Simulation summary

compound & space group & case & measured & functional & remark & result \\
\hline
8H-SiC & No. 186 & - & SiC (3C, F-43m): smallest direct gap = 6.0 eV (298 K) & GW (G0W0@HSE06) & - & calculated minimum direct energy gap 4.050 eV; median optical transition energy E$_{med}$ 8.820 eV \\
strontium indium germanide Sr$_2$In$_6$Ge & No. 164 & - & - & MS-PBEl & - & E$_f$ -0.32 eV per atom \\
titanium phosphide TiP & No. 225 & constrained to the ScP lattice & - & GGA-PBEsol & - & electronic density of states near the Fermi level (within about 0.2 eV) 0.849 states/eV per atom; ⟨v$_F$⟩ 4.213 10⁵ m/s; Hill shear modulus 53.95 GPa; Young's modulus (Voigt–Reuss–Hill average) 125.4 GPa; C$_{11}$ 145.1 GPa; C$_{12}$ 20.29 GPa \\
chalcopyrite GaAgTe$_2$ & - & - & - & GGA-PBEsol & doubtful: the gap is so narrow that the bands may be inverted & direction-averaged hole mass m$_h$ (harmonic mean) 0.078 mₑ \\
Ni3In2 & P-3m1 & - & - & MS0 & - & volume per atom 15.2 Å³/atom \\
CSe$_2$ & No. 64 & under 1.5 GPa & - & rVV10 & - & volume per atom 24.8 Å³/atom \\
mercury magnesium telluride HgMg$_2$Te$_3$ & No. 44 & - & - & MN15 & - & calculated VBM–CBM gap 2.93 eV \\
Mo2Ru3 & I4/mmm & - & - & r²SCAN & - & E$_f$ 0.23 eV per atom \\
CaTaN2 & I41/amd & - & CaTaN2 (R-3m): formation enthalpy = -643.7 kJ/mol (powder, high-temperature oxide melt drop solution calorimetry) & r²SCAN & - & E$_f$ -1.23 eV per atom \\
hafnium vanadium nickel silicide HfVNi$_4$Si$_4$ & No. 65 & - & - & vdW-DF3-opt2 & - & volume per atom 12.9 Å³/atom \\
C$_{10}$H$_{16}$N$_2$O$_8$Pd & No. 1 & under 1 GPa & - & rVV10 & - & maximum first-shell bond length around carbon 1.501 angstrom; ΔV/V$_0$ -4.076 % \\
yttrium chromium carbide Y$_2$Cr$_2$C$_3$ & No. 12 & - & - & r2SCAN+rVV10+SOC & - & calculated VBM–CBM gap 0.00 eV \\
CdLiBN$_2$ & No. 119 & - & - & DFT-LDA & - & E$_f$ -0.70 eV per atom \\
intermetallic Hf$_2$Co$_3$Ni$_4$ & No. 12 & - & - & GGA-PBEsol & - & magnetization M 0.30 μB/atom \\
CeNF & No. 166 & - & - & r²SCAN & doubtful & electron effective mass m* 6.25 mₑ \\
intermetallic VCrMoMn & No. 131 & - & - & SevenNet-l3i5 (machine-learned potential) & without LO-TO splitting & ω$_{max}$(Γ) 304 cm⁻¹ \\
FeCo2Ga3 & P4/mmm & - & - & GGA-PBEsol & without LO-TO splitting & ω$_{max}$(Γ) 282 cm⁻¹ \\
Sb2AsS2 & C2/m & - & - & HSE06+D3(BJ) & doubtful: it includes the strain energy of another functional's geometry & E$_f$ -0.25 eV per atom \\
Mg3Hg5S8 & R3m & at 1 GPa & - & HSE & - & volume per atom 24.3 Å³/atom \\
AlAsO$_4$ & No. 1 & - & - & r²SCAN & - & electron effective mass m* 0.66 mₑ \\
intermetallic PrPtPdMg & No. 186 & - & - & PET-OMat-S (machine-learned potential) & - & lowest zone-centre optic mode frequency (negative when imaginary) 56.66 cm⁻¹ \\
Ga$_3$In$_2$As$_3$Sb$_2$ & No. 160 & constrained to the In$_2$Ga$_3$P$_3$Sb$_2$ lattice & - & r²SCAN & - & mean NN distance 2.510 angstrom; mean distance d$_{avg}$ of the 4 nearest atoms from the As site 2.513 angstrom \\
intermetallic TaAl$_2$ & No. 70 & - & - & r²SCAN & - & electronic density of states near the Fermi level (within about 0.2 eV) 0.893 states/eV per atom; energy relative to the P6422 phase -25.75 meV/atom \\
Ga$_4$PBi$_3$ & No. 215 & constrained to the Ga$_4$AsBi$_3$ lattice & - & SCAN & - & electronic density of states near the Fermi level (within about 0.2 eV) 0.091 states/eV per atom \\
barium zirconium nitride BaZrN$_2$ & No. 166 & - & - & GGA-PBEsol & - & ⟨v$_F$⟩ 2.987 10⁵ m/s \\
magnesium tin oxide MgSn$_2$O$_3$ & No. 12 & under biaxial strain of -1% in the (001) plane & - & r2SCAN+D3(BJ) & - & direction-averaged hole mass m$_h$ (harmonic mean) 0.990 mₑ; strain energy E$_s$ 2.031 meV/atom; mean biaxial stress (tension positive) -1.705 GPa \\
intermetallic CoNi$_2$Pd & No. 123 & constrained to the CoPt$_2$Pd lattice & - & PBEsol+DMFT & - & largest long-lived d-shell local moment in the paramagnetic state 1.759 μ_B; largest instantaneous d-electron local moment 1.942 μ_B \\
intermetallic NaBaCdBi & No. 129 & - & - & GGA-PBEsol & - & mass density 6.204 g/cm^3; mean NN distance 3.447 angstrom; unit cell dimension a 5.551 angstrom; lattice parameter c 8.370 angstrom; mean distance d$_{avg}$ of the 8 nearest atoms from the Bi site 3.457 angstrom \\
gadolinium molybdenum oxide GdMoO$_4$ & No. 141 & - & - & r²SCAN & doubtful: it includes the strain energy of another functional's geometry & E$_f$ -2.79 eV per atom \\
Tl2Cu2STe & Amm2 & - & - & DFT-LDA & - & E$_f$ -0.11 eV per atom \\
Hg3SeTe2 & Cc & - & - & PBEsol+D3(BJ) & doubtful: it includes the strain energy of another functional's geometry & E$_f$ -0.09 eV per atom \\
Rb2GeH5F & I4mm & - & - & DD-r2SCANH & - & calculated VBM–CBM gap 4.30 eV \\